First-principles data

SCAN gives Cu₂ScAlO₄ (P3̄m1, no. 164) a computed smallest direct gap of 2.471 eV.
As measured, Li2O (Fm-3m) at ambient pressure has a volume of 8.19 Å³/atom (diffraction). GGA-PBE gives Li2O (Fm-3m) (at 3 GPa) a volume of 8.2 Å³/atom.
GGA-PBE predicts that Ti₂Si₂N₄SO (Cm, no. 8) (-0.5% equibiaxial strain in (001)) has an energy relative to the unstrained cell of 0.726 meV/atom and a mean in-plane stress, positive in tension of -1.526 GPa.
r²SCAN gives W₃GePb₅ (Fmm2, no. 42) (remark: doubtful: it includes the strain energy of another functional's geometry) a formation energy of 0.91 eV/atom.
HSE gives Sr₂ScTaO₆ (P4/mmm, no. 123) a computed smallest direct gap of 2.837 eV.
r2SCAN+rVV10 predicts that Sc₂AlBi₃ (P6̄m2, no. 187) has a density of states within about 0.2 eV of the Fermi level of 0.283 states/eV per atom.
GGA-PBEsol gives NaCu₄Bi₂ (R3̄m, no. 166) a density of 8.333 g/cm³, a mean distance to the nearest neighbour of 2.643 Å, a lattice constant a of 4.221 Å, a lattice constant c of 26.94 Å and a mean distance from the Cu site to its first shell of neighbours of 2.770 Å.
GGA-PBEsol predicts that InGaScAlO6 (R3) (+1% uniaxial strain along [0001]) has a lattice constant a of 5.156 Å, a lattice constant c of 13.89 Å, a density of 5.492 g/cm³, a mean distance to the nearest neighbour of 1.968 Å, a shortest distance from Ga to its first shell of neighbours of 1.966 Å and a longest distance from Ga to its first shell of neighbours of 2.120 Å.
r²SCAN gives natisite-type Li₂TiSiO₅ (+0.75% equibiaxial strain in (001)) a hole mass (harmonic mean over directions) of 1.505 m_e, an energy relative to the unstrained cell of 0.716 meV/atom and a mean in-plane stress, positive in tension of 1.762 GPa.
GGA-PBEsol predicts that La2MnTiO6 (P4/mmm) has a formation energy of -3.03 eV/atom.
GGA-PBE predicts that NbAs (Fm3̄m, no. 225) has a density of states within about 0.2 eV of the Fermi level of 0.915 states/eV per atom and a mean Fermi velocity of 5.306 10⁵ m/s.
r²SCAN predicts that NbGeC₂ (P6₃mc, no. 186) (P = 6 GPa) (remark: doubtful) has a density of states at the Fermi level of 0.389 states/eV per atom.